DFT results

At the PBEsol level, spinel FeCr2S4 shows a total magnetic moment per atom of 0.29 Bohr magnetons per atom. As measured, it has a saturation moment per atom of 0.214 μB (spinel).

According to r²SCAN0, EuAuSb in P6_3/mmc, hexagonal has a total magnetic moment per atom of 2.33 Bohr magnetons per atom. Measurements on it find a saturation moment per atom of 2.273 μB (single crystal, in a saturating field, in the basal plane, Isothermal magnetization at 2 K).

At the revTPSS level, hübnerite (MnWO4) (remark: in its own antiferromagnetic order) shows a total magnetic moment per atom of 0.00 Bohr magnetons per atom.

At the BLYP level, CeS in Fm-3m, cubic (remark: in its own antiferromagnetic order) shows a total magnetic moment per atom of 0.00 Bohr magnetons per atom.

At the vdW-DF2 level, post-perovskite CaIrO3 (remark: in its own antiferromagnetic order) shows a total magnetic moment per atom of 0.00 Bohr magnetons per atom. In experiments on it, the saturation moment per atom is 0.008 μB (polycrystal, 5 K, SQUID magnetometry).

At the r²SCAN+D4 level, Nb3Au in Pm-3n, cubic shows a total magnetic moment per atom of 0.16 Bohr magnetons per atom.

According to rev-vdW-DF2, CeMoO4Cl in Pc has a total magnetic moment per atom of 0.00 Bohr magnetons per atom.

At the HSE06+D3 level, Pd2Si in P-62m, hexagonal shows a total magnetic moment per atom of 0.00 Bohr magnetons per atom.

According to rev-vdW-DF2, theta-Fe4Al13 has a total magnetic moment per atom of 0.00 Bohr magnetons per atom.

At the r²SCAN+D3 level, marcasite-type CrSb2 (remark: D3 may have made this false; in its own antiferromagnetic order) shows a total magnetic moment per atom of 0.00 Bohr magnetons per atom. Experimentally, CrSb2 (I4/mcm) has a saturation moment per atom of 0.4 μB (saturation moment).

According to r²SCAN+D3, Zr2Co in I4/mcm, tetragonal (remark: in its own antiferromagnetic order) has a total magnetic moment per atom of 0.00 Bohr magnetons per atom.

At the PBEsol level, Fe2BP3O12 in P6_3/m, hexagonal (remark: in its own antiferromagnetic order) shows a total magnetic moment per atom of 0.00 Bohr magnetons per atom.

At the LDA level, Fe2P in P-62m, hexagonal shows a total magnetic moment per atom of 0.45 Bohr magnetons per atom. In experiments on it, the saturation moment per atom is 0.98 μB (single crystal, 4.2 K, magnetization along the principal axes).

According to RPBE, monazite CePO4 has a total magnetic moment per atom of 0.17 Bohr magnetons per atom.

At the r2SCAN level, PbFeO(BO3) in Pnma, orthorhombic (remark: in its own antiferromagnetic order) shows a total magnetic moment per atom of 0.00 Bohr magnetons per atom.

According to revPBE, A15 V3Sn has a total magnetic moment per atom of 0.00 Bohr magnetons per atom.

According to vdW-DF-cx, monoclinic TaNi3 has a total magnetic moment per atom of 0.00 Bohr magnetons per atom.

At the PBEsol level, skutterudite EuOs4Sb12 shows a total magnetic moment per atom of 0.36 Bohr magnetons per atom. Experiment gives it a saturation moment per atom of 0.353 μB (filled skutterudite, single crystal, printed per Eu).

According to BEEF-vdW, spinel CdCr2Se4 in Fd-3m, cubic has a total magnetic moment per atom of 0.86 Bohr magnetons per atom. In the lab, it shows a saturation moment per atom of 0.771 μB (spinel, 4 K).

At the vdW-DF2 level, GdIn3 in Pm-3m, cubic (remark: in its own antiferromagnetic order) shows a total magnetic moment per atom of 0.00 Bohr magnetons per atom.

According to RPBE, Heusler Mn2VGa in Fm-3m has a total magnetic moment per atom of 0.50 Bohr magnetons per atom. When Mn2VGa (Fm-3m) is measured, the saturation moment per atom is 0.415 μB (L2_1).

According to AM05, CeSn3 in Pm-3m has a total magnetic moment per atom of 0.00 Bohr magnetons per atom.

According to PBE0, wolframite-type FeWO4 (remark: in its own antiferromagnetic order) has a total magnetic moment per atom of 0.00 Bohr magnetons per atom.

According to r2SCAN, BaY2CuO5 in Pnma, orthorhombic (remark: in its own antiferromagnetic order) has a total magnetic moment per atom of 0.00 Bohr magnetons per atom.

At the vdW-DF3-opt2 level, TaMn2 in P63/mmc (remark: in its own antiferromagnetic order) shows a total magnetic moment per atom of 0.00 Bohr magnetons per atom.

According to BLYP, HfAu2 in I4/mmm, tetragonal has a total magnetic moment per atom of 0.00 Bohr magnetons per atom.

According to r²SCAN+D3, Pt2B in P63/mmc has a total magnetic moment per atom of 0.00 Bohr magnetons per atom.

According to r²SCAN+rVV10, half-Heusler MnIrSn (remark: in its own antiferromagnetic order) has a total magnetic moment per atom of 0.00 Bohr magnetons per atom.

According to rVV10, L12 FePd3 in Pm-3m has a total magnetic moment per atom of 1.07 Bohr magnetons per atom. Measurements on FePd3 (Pm-3m) find a saturation moment per atom of 1.09 μB (experimental moment per formula unit).

At the optB86b-vdW level, pyrochlore KOs2O6 shows a total magnetic moment per atom of 0.00 Bohr magnetons per atom.

According to r²SCAN+D4, orthorhombic TmFeO3 (remark: in its own antiferromagnetic order; 4f moments left out) has a total magnetic moment per atom of 0.00 Bohr magnetons per atom.

According to vdW-DF3-opt2, Cu3Mg(OH)6Cl2 in P-3m1 has a total magnetic moment per atom of 0.17 Bohr magnetons per atom.